| Compound | Space group | Theory | K_0 [GPa] | observed |
|---|---|---|---|---|
| Ac₄AsTe₃ | Cmmm, #65 | r²SCAN | 55 | - |
| ScSnO | P4/nmm | r²SCAN | 88 | - |
| SmCr4Al8 | I4/mmm | r2SCAN+rVV10 | 99 | - |
| Mo₁₆Ni₃₁Sn | Fmm2, #42 | r²SCAN | 249 | - |
| GdMnAl₄ | Cmcm, #63 | r²SCAN | 81 | - |
| K3SiTe3 | C2/m | r2SCAN+rVV10 | 18 | - |
| TaNbW | Fmm2, #42 | r²SCAN | 223 | - |
| alpha-aluminum oxide | - | r2SCAN+rVV10 | 260 | bulk modulus = 255 GPa |
| InGaBr₃ | P2₁/c, #14 | r2SCAN+rVV10 | 14 | - |
| CsSn₄S₈ | R3̄m, #166 | r2SCAN+rVV10 | 23 | - |
| Cu2MgSiTe4 | I-42m | r²SCAN | 52 | - |
| GdCo₂Ni₂B | Cmm2, #35 | r²SCAN | 163 | - |